crystal	symmetry	case	lab value	functional	remark	result
NaGaSeTe	P63mc	-	-	PBE+D3	doubtful: it includes the strain energy of another functional's geometry	ΔE_f -0.18 eV/atom
PdPt₂Ni₂	Imm2	-	-	DFT (LDA)	-	magnetic moment per atom 0.38 Bohr magnetons per atom
1T-HfSe₂	-	[11-20], [0001] shear strain component = +4.5%	-	optB88-vdW	-	E_strained − E_unstrained 1.687 meV per atom; τ_shear 0.472 GPa
PdInSn₂	P-3m1	biaxial ε_∥ = -1.2%, (10-10) plane	-	revPBE	-	calculated bandgap 0.00 eV
Sr₂TiSnO₆	Fm-3m	biaxial ε_∥ = +2%, (001) plane	-	DFT-PBEsol	-	electron band mass 2.40 m₀
BiSbSe₂Te	R3m	-	BiSbSe2Te (tetradymite solid solution, R-3m): band gap 0.3 eV (77 K, scanning tunneling spectroscopy)	PBEsol+D3	-	calculated direct gap E_g,dir 0.220 eV
HfCoNiSi₂	P4₂/mmc	-	-	LDA (VWN)	-	magnetic moment per atom 0.00 Bohr magnetons per atom
ordered AlP₀.₇₅As₀.₂₅	Cm	-	-	GFN1-xTB (tight binding)	without LO-TO splitting	top zone-centre optical mode 395 cm-1
Ge₅Sn	P2/m	(001)-plane biaxial strain: +2.4%, cell clamped out of plane	-	DFT (LDA)	-	DOS near E_F (about ±0.4 eV) 0.084 states/eV per atom
PdNi₃Si₄	Pm	-	-	MACE-MPA-0 (machine-learned potential)	without LO-TO splitting	top zone-centre optical mode 374 cm-1
CuF₂	-	atomically thin sheet	-	DFT-PBEsol	-	valence band maximum below the vacuum level 7.53 eV
ordered InSe₀.₂₅S₀.₇₅	P3m1	-	-	PBE+D3(BJ)	-	directionally averaged hole effective mass (harmonic mean) 0.220 m₀
LiScS2	P3m1	-1% biaxial strain in the (0001) plane	-	PBE+D3(BJ)	-	E_strained − E_unstrained 1.207 meV per atom; mean biaxial stress (tension positive) -0.854 GPa
Al2Pb	I4/mmm	-	-	PET-OMAD-S (machine-learned potential)	doubtful: it relaxed to a cell whose proportions differ from the given one's by over 8%	V/N 21.7 Å3/atom
WSTe	P-6m2	-2.4% biaxial strain in the (0001) plane	-	DFT (LDA)	doubtful: the gap is so narrow that the bands may be crossed or inverted	calculated direct gap E_g,dir 0.583 eV
DyFe₆Sn₄Ge₂	P6/mmm	-	-	DFT-PBE	-	lattice parameter a 5.295 Å; c-axis lattice parameter 8.736 Å